DFT results

M08-SO predicts that Rb2AgTlF6 (space group C2/m) (+2% uniaxial strain parallel to [100]) has a calculated E_gap of 5.90 eV.
SevenNet-l3i5 (machine-learned potential) predicts that Pt2Ni9Ge (space group I4/mmm) (I4/mmm site ordering, fraction of unlike pairs = 56%) has a configurational energy (P4/mmm ordering taken as zero) of 20.85 meV atom⁻¹.
PET-OMat-S (machine-learned potential) predicts that LiNbS2 (space group P-6m2) has an atomic volume of 16.4 Å³/atom. In the lab, LiNbS2 (P63/mmc) shows a volume of 15.49 Å³/atom (diffraction).
GFN1-xTB (tight binding) gives AgCu8 (space group P-31m) an atomic volume of 14.5 Å³/atom.
GGA-PBEsol predicts that Li2CN2 (lithium cyanamide) (space group I4/mmm) (biaxial ε_∥ = -1%, (001) plane) has an a-axis length of 3.621 Å, a c of 8.748 Å, a crystallographic density D_x of 1.560 g cm⁻³, an average distance from each atom to its closest neighbor of 1.559 Å, a shortest N nearest-neighbour distance of 1.234 Å and a maximum first-shell N–neighbour separation r_max of 1.234 Å. Measurements on unstrained Li2CN2 (tetragonal, I4/mmm) find a = 3.69, c = 8.67 Å and a density of 1.51 g/cm³.
MACE-MPA-0 (machine-learned potential) predicts that TaPdAg (space group I4mm) has an enthalpy of formation of -0.01 eV atom⁻¹.
HSE gives CaHfN2 (space group Pmmn) a calculated smallest valence-to-conduction band gap at the same k-point of 2.826 eV.
r²SCAN predicts that Au2GeSe3 (space group Cc) has a calculated smallest valence-to-conduction band gap at the same k-point of 0.840 eV.
r²SCAN predicts that BaAgZn6 (space group P4/mmm) has a calculated E_gap of 0.00 eV.
SevenNet-l3i5 (machine-learned potential) gives ordered Ta0.5Nb0.5Mo6 (space group R-3) (biaxial ε_∥ = +0.75%, (0001) plane) an atomic volume of 16.2 Å³/atom.
GGA-PBEsol gives NaCa2Ga4 (space group Immm) (-2.25% biaxial strain parallel to (100), zero out-of-plane strain) a calculated E_gap of 0.00 eV.
r²SCAN+D3(BJ) gives TiS2O6 (space group P-3m1) a crystallographic density D_x of 2.877 g cm⁻³, an average distance from each atom to its closest neighbor of 1.565 Å, an a-axis length of 5.135 Å and an avg. NN distance at the Ti site (6 neighbors) of 1.935 Å.
r²SCAN+D3(BJ) gives AuScO2 (space group R-3m) a static dielectric constant ε_0 of 13.4.
RS-DDH gives C20H8Se2 (space group P2_1/c) a calculated E_gap of 3.24 eV.
HSE gives CaNiO2 (space group P4/mmm) (at 8 GPa) (remark: doubtful) a total magnetic moment per atom of 0.00 μB per atom.
LDA predicts that CrPt2In (space group P4/mmm) (biaxial ε_∥ = +2.4%, (001) plane) has a largest atomic spin magnetic moment of 3.412 Bohr magnetons.
WC gives Nb2TaAl (space group P4/mmm) an atomic volume of 17.2 Å³/atom.
HSE gives SrCu (space group Pm-3m) a longitudinal sound velocity v_l (polycrystalline) of 3.192 km s⁻¹, a polycrystalline transverse sound velocity of 1.832 km s⁻¹ and a Debye temperature from elastic constants of 199.0 K.
PET-MAD-S 1.6 (machine-learned potential) predicts that Au2InBi (space group P4/mmm) has a bulk modulus B of 75 GPa.
PET-OMat-S (machine-learned potential) gives MnPt7Si2 (space group I4/mmm) (-3% uniaxial strain parallel to [001]) a strain energy E_s of 8.422 meV atom⁻¹ and a uniaxial normal stress (compression negative) of -5.843 GPa.
HSE12s predicts that Fe13Ge3 (space group Pm-3m) (ε = +3% along [111], all other strain components zero) has a total magnetic moment per atom of 2.37 μB per atom.
HSE gives UCuP2 (space group I4/mmm) (+4.5% biaxial strain parallel to (001), zero out-of-plane strain) a calculated E_gap of 0.00 eV.
r²SCAN predicts that RbAlSe2O8 (space group P-3m1) (at 8 GPa) has an effective mass of electrons of 0.51 mₑ.
SevenNet-l3i5+D3(BJ) (machine-learned potential) gives ordered Ba0.5Sr0.5HfO3 (space group P4/mmm) an enthalpy of formation of -3.47 eV atom⁻¹.
SevenNet-l3i5 (machine-learned potential) predicts that ordered Sr0.5Ca0.5Lu2O4 (space group Amm2) has a VRH shear modulus G of 61.33 GPa, a Hill Young's modulus E_H of 158.2 GPa, a ν (Hill average) of 0.290, a longitudinal sound velocity v_l (polycrystalline) of 5.033 km s⁻¹, a polycrystalline transverse sound velocity of 2.739 km s⁻¹ and a Debye temperature from elastic constants of 378.7 K.
r²SCAN predicts that LiLaPt2Al2 (space group P-3m1) has a calculated E_gap of 0.00 eV.
HSE gives Si9C7 (space group P3m1) (lattice fixed to that of Ge9C7) (remark: doubtful: a control may not isolate what it is meant to, or may not be quite as described) a DOS within ~0.4 eV of E_F of 0.141 states/eV per atom.
MACE-MPA-0 (machine-learned potential) gives ordered AgGe0.5Si0.5Te2 (space group Ama2) an atomic volume of 33.2 Å³/atom.
GGA-PBEsol gives Na2ZrSeO6 (space group R-3) (on the lattice of Na2ZrTeO6) an average distance from each atom to its closest neighbor of 2.011 Å and an avg. NN distance at the Se site (6 neighbors) of 1.836 Å.
r²SCAN+rVV10 gives SbGaSeTe2 (space group R3m) (at p = 4 GPa) a DOS within ~0.2 eV of E_F of 0.150 states/eV per atom.
r²SCAN gives rhombohedral NiLa2MnO6 (space group R-3) a bulk modulus B of 182 GPa.
r²SCAN+rVV10 gives Bi3ScS3Te3 (space group Pm) a crystallographic density D_x of 6.480 g cm⁻³, an average distance from each atom to its closest neighbor of 2.792 Å, an a-axis length of 7.238 Å, a lattice constant b of 4.096 Å, a c of 10.25 Å and an angle β between the conventional lattice vectors a and c of 104.0 °.